At the r2SCAN level, MnPd3 (P63/mmc) shows a cell volume per atom of 14.9 Å^3/atom. Experiment gives MnPd3 (I4/mmm) a volume of 14.83 Å³/atom (diffraction).
According to r²SCAN+U, Fe2OF3 (Pmn21) has a cell volume per atom of 11.6 Å^3/atom.
According to r2SCAN, La2MgHf (P4/mmm) has a cell volume per atom of 29.7 Å^3/atom.
At the r2SCAN level, Ta4WMo (P4/mmm) shows a cell volume per atom of 17.2 Å^3/atom.